First-principles data

Pb8S5SeTe2 in P2/m by GGA-PBEsol -> volume 27.9 Å³/atom
thortveitite-type Mn2V2O7, -1.6% (001) biaxial strain by r2SCAN+rVV10 -> volume 12.0 Å³/atom [experiment: unstrained Mn2V2O7 (C2/m): volume 12.85 Å³/atom (diffraction)]
Cu1 Hf2 Ir1 Ti2 in No. 123, -2.4% (001) biaxial strain by PET-OMat-S (machine-learned potential) -> volume 16.8 Å³/atom
CO2 in Pbcn by rVV10 -> volume 14.2 Å³/atom [experiment: CO2 (Pa-3): volume 14.82 Å³/atom (150 K, diffraction)]
Bi1 Pb1 Rb1 in No. 186, +2% (11-20) biaxial strain by r²SCAN -> volume 43.9 Å³/atom
As1 Cs2 P1 Si1 in No. 46 by r²SCAN -> volume 34.9 Å³/atom
AuCu2GaS4 in I-42m by PET-OMat-S (machine-learned potential) -> volume 19.6 Å³/atom
NaHCl2 in Pnnm by HSE06 -> volume 21.5 Å³/atom
ordered Cd0.5Hg0.5S0.5Se0.5 in No. 156, -0.8% (0001) biaxial strain by MACE-MPA-0 (machine-learned potential) -> volume 28.4 Å³/atom
Ag1 Hf1 Zr2 in No. 123 by PET-MAD-S 1.6 (machine-learned potential) -> volume 21.7 Å³/atom
S1 Ta1 in No. 194 by r²SCAN -> volume 15.3 Å³/atom
As1 Ni1 P1 Zr2 in No. 194 by MACE-MPA-0 (machine-learned potential) -> volume 16.8 Å³/atom
Co2 Er1 Zr1 in No. 225 by GGA-PBEsol -> volume 16.2 Å³/atom
Ba1 Cu2 Rh3 in No. 191 by MACE-MPA-0 (machine-learned potential) -> volume 18.2 Å³/atom
Br6 Pb1 Sb1 Tl1 in No. 149 by HSE12s -> volume 39.7 Å³/atom
As1 In1 S3 Se1 in No. 1 by PET-OMat-S (machine-learned potential) -> volume 29.1 Å³/atom